Computed values

At the PBEsol ΔSCF, scaled to measurement level, LaNaP2S6 in P-31c shows an estimated energy of the first Ce³⁺ 4f–5d absorption band of 2.87 eV.
At the r2SCAN+U ΔSCF, scaled to measurement level, Sr2ZnSi2O7 (distrontium zinc disilicate) in P-421m shows an estimated energy of the first Ce³⁺ 4f–5d absorption band of 3.71 eV.
At the r2SCAN+U ΔSCF, scaled to measurement level, GaO5SrTa in C2/c shows an estimated energy of the first Ce³⁺ 4f–5d absorption band of 3.65 eV.
At the r2SCAN+U ΔSCF, scaled to measurement level, LaCuOSe (lanthanum copper oxyselenide) in P4/nmm shows an estimated energy of the first Ce³⁺ 4f–5d absorption band of 2.79 eV.
At the r2SCAN+U ΔSCF, scaled to measurement level, CaGeF6 in R-3 shows an estimated energy of the first Ce³⁺ 4f–5d absorption band of 4.54 eV.
According to PBEsol ΔSCF, scaled to measurement, Ca3Al2O6 (C3A) in I4/mmm (site: Ca1) has an estimated energy of the first Ce³⁺ 4f–5d absorption band of 1.73 eV.
According to r2SCAN+U ΔSCF, scaled to measurement, Sr3Al2O6 (tristrontium aluminate) in I4/mmm has an estimated energy of the first Ce³⁺ 4f–5d absorption band of 1.87 eV.
According to PBEsol ΔSCF, scaled to measurement, LuYO2(O2) in Cm has an estimated energy of the first Ce³⁺ 4f–5d absorption band of 2.94 eV.
According to PBEsol ΔSCF, scaled to measurement, AgClO2Sr2 in R-3m has an estimated energy of the first Ce³⁺ 4f–5d absorption band of 3.08 eV.
At the r2SCAN+U ΔSCF, scaled to measurement level, AlBrO3Sr2 in P21/c shows an estimated energy of the first Ce³⁺ 4f–5d absorption band of 3.36 eV.
According to PBEsol ΔSCF, scaled to measurement, H6OsSr2 in Fm-3m has an estimated energy of the first Ce³⁺ 4f–5d absorption band of 3.11 eV.
At the r2SCAN+U ΔSCF, scaled to measurement level, CaO8P2Sr2 in R-3m shows an estimated energy of the first Ce³⁺ 4f–5d absorption band of 4.48 eV.
According to r2SCAN+U ΔSCF, scaled to measurement, NaBaGaS3 in Pnma has an estimated energy of the first Ce³⁺ 4f–5d absorption band of 3.17 eV.
At the r2SCAN+U ΔSCF, scaled to measurement level, pseudowollastonite (CaSiO3) in C2/c shows an estimated energy of the first Ce³⁺ 4f–5d absorption band of 3.71 eV.
According to r2SCAN+U ΔSCF, scaled to measurement, GeLa2Mg2O7 in P-421m has an estimated energy of the first Ce³⁺ 4f–5d absorption band of 3.34 eV.
According to r2SCAN+U ΔSCF, scaled to measurement, Lu2O2(O2) in C2/m has an estimated energy of the first Ce³⁺ 4f–5d absorption band of 2.93 eV.
According to r2SCAN+U ΔSCF, scaled to measurement, BaAl2O(BO3)2 in R32 has an estimated energy of the first Ce³⁺ 4f–5d absorption band of 4.26 eV.
At the r2SCAN+U ΔSCF, scaled to measurement level, Li2BaTe2 in P-3m1 shows an estimated energy of the first Ce³⁺ 4f–5d absorption band of 2.80 eV.
According to r2SCAN+U ΔSCF, scaled to measurement, orthorhombic CaCl2 in Pnnm has an estimated energy of the first Ce³⁺ 4f–5d absorption band of 3.65 eV.